First-principles data

## Al₃Pt₄Ti (P4/mmm), in the unit cell of TiRh₄Al₃
r2SCAN+SOC results
density of states within about 0.2 eV of the Fermi level: 0.480 states/eV per atom

## Ga₃InAs₄ (P3m1)
vdW-DF3-opt1 results
energy of formation: -0.25 eV per atom

## CdZnGe2Sb4 (I-4), on the lattice of CdZnSn2Sb4
DFT-PBEsol results
lowest optical phonon at the zone centre (negative if imaginary): 47.57 cm⁻¹

## CuRuY (Imma)
DFT-PBEsol results
elastic Debye temperature: 323.1 K

## Y₄S₃O₄ (Amm2)
DFT-r2SCAN results
remark: without LO-TO splitting
top optical phonon: 564 cm⁻¹

## GaAl₃Ag₄Zr₄ (Imm2)
DFT-HSE06 results
remark: doubtful: the cell and its end members may not have kept one structure
energy of mixing from ZrAgAl and ZrAgGa in the P-6m2 structure: -0.062 meV/atom

## Mg2Y6Ga3Si (I4mm)
r2SCAN+D3(BJ)-ATM results
density of states within about 0.4 eV of the Fermi level: 0.593 states/eV per atom
energy of mixing from MgY3Ga2 and MgY3Si2 in the P4/mmm structure: 0.097 meV/atom

## MgTi2Pd3 (P4/mmm)
DFT-PBEsol results
volume: 15.2 Å³ per atom

## CuLi₂As (P6₃/mmc)
DFT (LDA) results
density of states within about 0.2 eV of the Fermi level: 0.083 states/eV per atom

## Sn₃Ni₂ (P6₃/mmc)
HSEsol results
density of states within about 0.2 eV of the Fermi level: 0.261 states/eV per atom

## In2SeBr4 (I4/mmm)
DFT-r2SCAN results
lowest optical phonon at the zone centre (negative if imaginary): 24.87 cm⁻¹

## Y₂Sc₃N₅ (Immm)
PET-OMAD-S (machine-learned potential) results
remark: without LO-TO splitting
top optical phonon: 624 cm⁻¹

## ZrS (P4/nmm), +2% biaxial strain parallel to (001), zero out-of-plane strain
DFT (LDA) results
remark: doubtful
density of states within about 0.2 eV of the Fermi level: 0.648 states/eV per atom
mean Fermi velocity: 5.482 10⁵ m/s

## ZnMg₂AsClI₂ (Pm)
DFT-r2SCAN results
volume: 32.2 Å³ per atom

## V₂B₃ (Cmcm), under biaxial strain of +1% in the (001) plane
DFT-HSE06 results
computed band gap: 0.00 eV

## Hg₃Mg₄O₇ (I4/mmm)
DFT-PBEsol results
energy of formation: -1.61 eV per atom

## NiPdIn2 (P4/mmm)
PET-OMAD-S (machine-learned potential) results
volume: 16.2 Å³ per atom

## Ag₂B (Pnnm)
DFT-HSE06 results
remark: doubtful: it relaxed to a cell whose proportions differ from the given one's by over 8%
energy of formation: 0.92 eV per atom

## Hf₂SnSiO₈ (Immm)
DFT-r2SCAN results
volume: 11.1 Å³ per atom

## rutile HfO₂ (P4₂/mnm)
PET-OMat-S (machine-learned potential) results
mean lattice thermal conductivity at 300 K: 21.65 W/(m K)
lattice thermal conductivity across the c axis at 300 K: 18.53 W/(m K)
lattice thermal conductivity along the c axis at 300 K: 27.89 W/(m K)
mean lattice thermal conductivity at 300 K with a single isotope of each element: 21.77 W/(m K)
measured: HfO2 (monoclinic, P21/c): thermal conductivity 1.67 W/(m K) (311 K); HfO2 (phase not stated): thermal conductivity 1.14 W/(m K) (298 to 698 K), thermal conductivity 1.67 W/(m K) (311 K)

## AlTi₂ (I4/mmm)
DFT-HSE06 results
volume: 16.4 Å³ per atom

## Cu4Si (I-42m)
DFT-r2SCAN results
resistivity times mean free path, ρλ (along c): 21.39 10⁻¹⁶ Ω m²

## SnGa₃AlAs₂Se (Cm)
DFT-HSE06 results
mean distance from Ga to its 4 nearest neighbours: 2.537 Å
mean distance from Al to its 4 nearest neighbours: 2.519 Å

## Al₃In₃As₂N₃Sb (Cm)
PET-OMAD-S (machine-learned potential) results
energy of formation: -0.21 eV per atom

## In₅GaAs₃Bi₃ (P3m1)
DFT-r2SCAN results
density of states within about 0.4 eV of the Fermi level: 0.099 states/eV per atom

## Ti₅Rh₄Ag (P4/mmm)
DFT-PBEsol results
bulk modulus: 183 GPa

## Re₂SSeTe₂ (P3m1)
r2SCAN+D3(BJ) results
remark: doubtful
spin polarisation near the Fermi level: 48.31 %

## SiO2 (I-42d), +3% uniaxial strain along [110]
HISS results
volume: 16.0 Å³ per atom
measured: unstrained SiO2 (P3221): volume 12.55 Å³/atom (diffraction)

## SnCu₃Sr₂ (R3̄m)
PET-OMat-S (machine-learned potential) results
bulk modulus: 51 GPa

## Zr₂Hf (P6̄2m)
GAM results
energy of formation: 0.00 eV per atom

## Zn₂Cu₄Si₂Se₅S₃ (P1)
DFT-HSE06 results
mean distance from Se to its 4 nearest neighbours: 2.416 Å

## Ba₂As (Fm3̄m)
DFT-r2SCAN results
remark: doubtful: two programs disagree under PBEsol
electron-phonon coupling constant λ: 0.316